According to DFT (PBEsol), P substituting for C (site 2 of 2) in 4H-SiC (space group P63mc) (1 in 16) has a lattice constant a of 3.118 Å, a lattice constant c of 10.21 Å, a mean distance from the doped site to its 4 nearest neighbours of 2.168 Å and a change in volume per atom of 3.757 %.

When LiH2OBr (Cmcm) is measured, a = 8.062, b = 7.994, c = 7.946 Å (powder, diffraction, on the paper's own axes). According to DFT (PBEsol), LiH2OBr (space group Cmcm) has a lattice constant a of 8.020 Å, a lattice constant b of 7.840 Å and a lattice constant c of 7.778 Å.

Experimentally, NaH2N (Fddd) has a = 8.949, b = 10.456, c = 8.061 Å (on the paper's own axes). According to DFT (PBEsol), orthorhombic NaH2N (remark: doubtful) has a lattice constant a of 7.851 Å.

In the lab, CsAuBr3 (I4/mmm) shows a = 7.759, c = 11.308 Å (tetragonal distorted perovskite, powder X-ray diffraction). According to r2SCAN meta-GGA, tetragonal CsAuBr3 perovskite (space group I4/mmm) has a lattice constant a of 7.798 Å and a lattice constant c of 11.50 Å.

At the r2SCAN meta-GGA level, Sr3As2O8 (space group R-3m, No. 166) shows a lattice constant a of 5.589 Å and a lattice constant c of 20.07 Å.

According to DFT (PBE), Cd2Zn3S5 (space group Cm) has a lattice constant a of 6.880 Å, a lattice constant b of 3.972 Å and a lattice constant c of 16.59 Å.

According to DFT (PBE), the Sb_Cd defect (site 2 of 2) in MgCd2Zn3O6 (space group R3, No. 146) (site fraction 1/4) has a lattice constant a of 5.965 Å, a lattice constant c of 16.59 Å, a mean distance from the doped site to its 4 nearest neighbours of 2.141 Å and a change in volume per atom of 1.335 %.

As measured, NbReSi (P-62m) has a = 6.719, c = 3.485 Å (hexagonal ZrNiAl-type, 300 K, powder XRD). At the DFT (PBE) level, NbReSi (space group P-62m) shows a lattice constant a of 6.866 Å, a lattice constant c of 3.316 Å, a density of 11.31 g/cm³, a mean distance to the nearest neighbour of 2.544 Å and a shortest distance between two atoms of 2.428 Å.

At the DFT (PBEsol) level, the Ga_Ge defect in GeSiO4 (space group I4_1md, No. 109) (site fraction 1/6) shows a lattice constant a of 6.107 Å, a lattice constant c of 5.596 Å, a mean distance from the doped site to its 6 nearest neighbours of 1.929 Å and a change in volume per atom of 0.734 %.

According to DFT (PBE), the Sn_Si defect (next to 4 Si and 4 Ti) in Ti3WSi8 (space group Pm, No. 6) (site fraction 1/32) has a lattice constant a of 3.569 Å, a lattice constant b of 7.178 Å, a lattice constant c of 7.040 Å, a mean distance from the doped site to its 8 nearest neighbours of 2.696 Å and a change in volume per atom of 1.671 %.

According to r2SCAN meta-GGA, WMoN2 (space group Pmc2_1, No. 26) has a lattice constant a of 2.851 Å, a lattice constant b of 5.017 Å and a lattice constant c of 5.658 Å.

According to DFT (PBEsol), the C_F defect in silver subfluoride (Ag2F) (space group P-3m1, No. 164) (11.1% C doping) has a lattice constant a of 2.982 Å, a lattice constant c of 5.595 Å, a mean distance from the doped site to its 6 nearest neighbours of 2.270 Å and a change in volume per atom of -0.165 %.

At the DFT (PBEsol) level, TaCu (space group R-3m) shows a lattice constant a of 2.754 Å, a lattice constant c of 13.65 Å, a density of 13.58 g/cm³, a mean distance to the nearest neighbour of 2.754 Å and a shortest distance between two atoms of 2.754 Å.

At the DFT (PBEsol) level, Cr substituting for Fe in Fe2Co4InAl (space group R-3m) (12.5% Cr) shows a lattice constant a of 4.062 Å, a lattice constant c of 20.08 Å, a mean distance from the doped site to its 14 nearest neighbours of 2.661 Å and a change in volume per atom of 0.036 %.

In experiments on CsLuS2 (P63/mmc), a = 3.98 Å. At the DFT (PBEsol) level, CsLuS2 (space group P6_3/mmc, No. 194) shows a lattice constant a of 3.949 Å and a lattice constant c of 15.78 Å.

At the r2SCAN meta-GGA level, Ir3Al (space group Pm-3m) shows a lattice constant a of 3.837 Å.